| formula | space group | case | experimental value | functional | remark | result |
|---|---|---|---|---|---|---|
| Al$_{3}$Ga$_{2}$N$_{5}$ | I4/mmm | - | - | r2SCAN | - | mean lattice thermal conductivity at 300 K 24.78 W/(m K); lattice thermal conductivity across the c axis at 300 K 26.91 W/(m K); mean lattice thermal conductivity at 300 K with a single isotope of each element 24.95 W/(m K) |
| AlSb | F-43m | - | thermal conductivity = 60 W/(m K) (298 K, undoped) | PBEsol | - | mean lattice thermal conductivity at 300 K 42.26 W/(m K); mean lattice thermal conductivity at 300 K with a single isotope of each element 43.21 W/(m K) |
| rhombohedral aluminum carbide | R-3m | - | - | PET-OMAD-S (machine-learned potential) | - | mean lattice thermal conductivity at 300 K 22.17 W/(m K); lattice thermal conductivity across the c axis at 300 K 23.77 W/(m K); lattice thermal conductivity along the c axis at 300 K 18.97 W/(m K); mean lattice thermal conductivity at 300 K with a single isotope of each element 22.21 W/(m K) |
| Al$_{5}$GaP$_{6}$ | P-4m2 | pressure: 4 GPa | - | r2SCAN | - | mean lattice thermal conductivity at 300 K 54.72 W/(m K); lattice thermal conductivity across the c axis at 300 K 62.21 W/(m K); lattice thermal conductivity along the c axis at 300 K 39.73 W/(m K); mean lattice thermal conductivity at 300 K with a single isotope of each element 55.46 W/(m K) |
| trigonal Se | P3121 | +3% biaxial strain in the (0001) plane | unstrained Se (gray (trigonal), P3121): thermal conductivity = 1.31 W/(m K) (in the basal plane, 298 K); unstrained Se (gray, P3121): thermal conductivity = 4.52 W/(m K) (along c, 300 K); unstrained Se (hexagonal, P3121): thermal conductivity = 2.04 W/(m K) (298 K) | PET-OMat-S+D3(BJ) (machine-learned potential) | - | mean lattice thermal conductivity at 300 K 1.952 W/(m K); lattice thermal conductivity across the c axis at 300 K 1.005 W/(m K); lattice thermal conductivity along the c axis at 300 K 3.845 W/(m K); mean lattice thermal conductivity at 300 K with a single isotope of each element 1.989 W/(m K) |
| zinc-blende indium phosphide | F-43m | - | thermal conductivity = 68 W/(m K) (300 K, handbook value) | PBEsol | - | mean lattice thermal conductivity at 300 K 66.93 W/(m K); mean lattice thermal conductivity at 300 K with a single isotope of each element 67.67 W/(m K) |
| HfOTe | P4/nmm | - | - | PET-OMat-S+D3(BJ) (machine-learned potential) | doubtful: it relaxed to a cell whose proportions differ from the given one's by over 8% | mean lattice thermal conductivity at 300 K 7.818 W/(m K); lattice thermal conductivity across the c axis at 300 K 11.08 W/(m K); lattice thermal conductivity along the c axis at 300 K 1.295 W/(m K); mean lattice thermal conductivity at 300 K with a single isotope of each element 7.956 W/(m K) |
| LuNi$_{2}$Sb$_{2}$Y | P-4m2 | - | - | PBEsol | - | mean lattice thermal conductivity at 300 K 6.649 W/(m K); lattice thermal conductivity across the c axis at 300 K 6.771 W/(m K); lattice thermal conductivity along the c axis at 300 K 6.404 W/(m K); mean lattice thermal conductivity at 300 K with a single isotope of each element 6.747 W/(m K) |
| Mg$_{4}$O$_{5}$Zn | Immm | biaxial ε$_{∥}$ = -2%, (010) plane | - | PET-OMat-S (machine-learned potential) | - | mean lattice thermal conductivity at 300 K 15.91 W/(m K); mean lattice thermal conductivity at 300 K with a single isotope of each element 16.53 W/(m K) |
| Ba$_{3}$Bi$_{2}$ | P-3m1 | - | - | PET-OMat-S (machine-learned potential) | - | mean lattice thermal conductivity at 300 K 0.522 W/(m K); lattice thermal conductivity across the c axis at 300 K 0.510 W/(m K); lattice thermal conductivity along the c axis at 300 K 0.547 W/(m K); mean lattice thermal conductivity at 300 K with a single isotope of each element 0.522 W/(m K) |
| Al$_{2}$GaInN$_{4}$ | P-42m | pressure: 5 GPa | - | PET-OMat-S (machine-learned potential) | - | mean lattice thermal conductivity at 300 K 93.20 W/(m K); lattice thermal conductivity across the c axis at 300 K 101.6 W/(m K); lattice thermal conductivity along the c axis at 300 K 76.41 W/(m K); mean lattice thermal conductivity at 300 K with a single isotope of each element 95.48 W/(m K) |
| Ga5P2As3 | R3m | - | - | PET-MAD-S 1.6 (machine-learned potential) | - | mean lattice thermal conductivity at 300 K 30.05 W/(m K); lattice thermal conductivity across the c axis at 300 K 33.51 W/(m K); mean lattice thermal conductivity at 300 K with a single isotope of each element 30.70 W/(m K) |
| LiNbO3-type zinc metatitanate | R3c | - | - | PET-MAD-S 1.6 (machine-learned potential) | - | mean lattice thermal conductivity at 300 K 5.218 W/(m K); lattice thermal conductivity across the c axis at 300 K 5.035 W/(m K); lattice thermal conductivity along the c axis at 300 K 5.585 W/(m K); mean lattice thermal conductivity at 300 K with a single isotope of each element 5.261 W/(m K) |
| Ge3Si | P-4m2 | at 6 GPa | - | PET-OMat-S (machine-learned potential) | - | mean lattice thermal conductivity at 300 K 52.67 W/(m K); lattice thermal conductivity across the c axis at 300 K 54.37 W/(m K); lattice thermal conductivity along the c axis at 300 K 49.28 W/(m K); mean lattice thermal conductivity at 300 K with a single isotope of each element 59.53 W/(m K) |
| AlGaP$_{2}$ | Pmc2$_{1}$ | - | - | PET-MAD-S 1.6+D3(BJ) (machine-learned potential) | - | mean lattice thermal conductivity at 300 K 46.44 W/(m K); mean lattice thermal conductivity at 300 K with a single isotope of each element 47.65 W/(m K) |
| CdSSeZn | Pmm2 | - | - | PET-MAD-S 1.6 (machine-learned potential) | - | mean lattice thermal conductivity at 300 K 9.170 W/(m K); mean lattice thermal conductivity at 300 K with a single isotope of each element 9.432 W/(m K) |
| wurtzite cadmium selenide | - | biaxial ε$_{∥}$ = +1%, (10-10) plane | unstrained CdSe (P63mc): thermal conductivity = 0.063 W/(cm K) (300 K); unstrained CdSe (hexagonal, P63mc): thermal conductivity = 6.9 W/(m K) (single crystal, along c); unstrained CdSe (hexagonal, point group 6mm, P63mc): thermal conductivity = 6.2 W/(m K) (single crystal, in the basal plane, 293 K) | PET-OMat-S (machine-learned potential) | - | mean lattice thermal conductivity at 300 K 8.034 W/(m K); lattice thermal conductivity across the c axis at 300 K 7.930 W/(m K); lattice thermal conductivity along the c axis at 300 K 8.240 W/(m K); mean lattice thermal conductivity at 300 K with a single isotope of each element 8.179 W/(m K) |
| silicon ditelluride | I-42d | uniaxial strain ∥ [001]: +1.6% | - | PET-OMat-S (machine-learned potential) | - | mean lattice thermal conductivity at 300 K 1.443 W/(m K); lattice thermal conductivity across the c axis at 300 K 1.388 W/(m K); lattice thermal conductivity along the c axis at 300 K 1.552 W/(m K); mean lattice thermal conductivity at 300 K with a single isotope of each element 1.476 W/(m K) |
| zinc-blende beryllium selenide | - | - | - | PET-OMAD-S (machine-learned potential) | - | mean lattice thermal conductivity at 300 K 110.6 W/(m K); mean lattice thermal conductivity at 300 K with a single isotope of each element 246.1 W/(m K) |
| Mg$_{5}$O$_{6}$Zn | R32 | biaxial ε$_{∥}$ = -1%, (0001) plane | - | PET-OMat-S (machine-learned potential) | - | mean lattice thermal conductivity at 300 K 19.58 W/(m K); lattice thermal conductivity across the c axis at 300 K 14.57 W/(m K); lattice thermal conductivity along the c axis at 300 K 29.59 W/(m K); mean lattice thermal conductivity at 300 K with a single isotope of each element 20.18 W/(m K) |
| hexagonal delafossite CuO$_{2}$Sc | - | pressure: 2.5 GPa | - | PET-OMat-S+D3(BJ) (machine-learned potential) | - | mean lattice thermal conductivity at 300 K 20.18 W/(m K); lattice thermal conductivity across the c axis at 300 K 19.14 W/(m K); lattice thermal conductivity along the c axis at 300 K 22.28 W/(m K); mean lattice thermal conductivity at 300 K with a single isotope of each element 20.64 W/(m K) |
| cubic gallium antimonide | - | biaxial ε$_{∥}$ = +2%, (001) plane | unstrained GaSb (cubic, F-43m): thermal conductivity = 0.33 W/(cm K), or 33 W/(m K) (300 K); unstrained GaSb (zincblende, F-43m): thermal conductivity = 0.32 W/(cm K), or 32 W/(m K) (single crystal, 300 K), thermal conductivity = 0.35 W/(cm K) (300 K) | r2SCAN | - | mean lattice thermal conductivity at 300 K 33.63 W/(m K); lattice thermal conductivity across the c axis at 300 K 33.83 W/(m K); lattice thermal conductivity along the c axis at 300 K 33.22 W/(m K); mean lattice thermal conductivity at 300 K with a single isotope of each element 34.42 W/(m K) |
| Mg$_{3}$O$_{4}$Zn | P4/mmm | - | - | r2SCAN | - | mean lattice thermal conductivity at 300 K 22.02 W/(m K); lattice thermal conductivity across the c axis at 300 K 24.59 W/(m K); lattice thermal conductivity along the c axis at 300 K 16.87 W/(m K); mean lattice thermal conductivity at 300 K with a single isotope of each element 22.84 W/(m K) |
| Hg$_{5}$SSe$_{2}$Te$_{2}$ | R3m | - | - | PBEsol | doubtful | mean lattice thermal conductivity at 300 K 0.633 W/(m K); lattice thermal conductivity across the c axis at 300 K 0.681 W/(m K); lattice thermal conductivity along the c axis at 300 K 0.537 W/(m K); mean lattice thermal conductivity at 300 K with a single isotope of each element 0.634 W/(m K) |